Computed values

Compound & Symmetry & Theory & Remark & Computed energy gap [eV] & experiment \\
\hline
In2NaS3 & Immm & r2SCAN+rVV10 & - & 0.00 & - \\
HoNaF4 & P4/nbm & r2SCAN0 & 4f levels left out & 10.56 & - \\
rutile TaO2 & P42/mnm & DFT (r2SCAN) & - & 0.00 & TaO2 (P42/mnm): band gap = 0.3 eV (film, spectroscopic ellipsometry) \\
LaBaOF3 & P4/nmm & hybrid DFT (HSE06) & - & 5.94 & - \\
NbMg2O2F3 & Imm2 & DFT (r2SCAN) & - & 1.70 & - \\
SnBiAgS3 & P3m1 & hybrid DFT (HSE06) & - & 0.77 & - \\
BeSiSe3 & Cc & DD-r2SCANH with spin-orbit coupling & - & 2.39 & - \\
Hg3Mg3Rb4Te8 & I222 & r2SCAN+rVV10 & - & 1.69 & - \\
ZnCdMg2Te4 & Cm & hybrid DFT (HSE06) & - & 2.25 & - \\
V2Ti4Bi3K3O18 & Pm & hybrid DFT (HSE06) & - & 3.15 & - \\
Fe6Ta4TiSb5 & R3m & DFT (r2SCAN) & - & 0.19 & - \\
Ge4S5 & P-3m1 & r2SCAN+rVV10 & - & 0.00 & - \\
Be2Al2O5 & Cm & DD-r2SCANH & - & 9.16 & - \\
Sb2Te2Se & P-3m1 & hybrid DFT (HSE06) & - & 0.42 & Sb2Te2Se (alloy, R-3m): band gap = 0.42 eV (98 K, FTIR) \\
BeCN2 & Cmc2_1 & hybrid DFT (HSE06) & - & 1.97 & - \\
BaAs2O6 & P6_3/mcm & hybrid DFT (HSE06) & - & 5.53 & - \\